Calculated properties

Crystal & Space group & Case & expt. & Functional & Result \\
\hline
tetragonal SrAg2GaSi(100) surface & #107 & slab thickness = 4.4 Å & - & SOGGA & WF 3.48 eV \\
monoclinic Zn3Ta2O8 & #15 & Co_{Zn} center (site 1 of 2), sublattice concentration 1/6 & undoped Zn3Ta2O8 (C2/c): band gap = 4.5 eV (powder, UV-Vis diffuse reflectance) & optB88-vdW & calculated widest band gap in the vicinity of the Fermi level 0.959 eV; calculated energy gap between occupied and unoccupied states 0.959 eV \\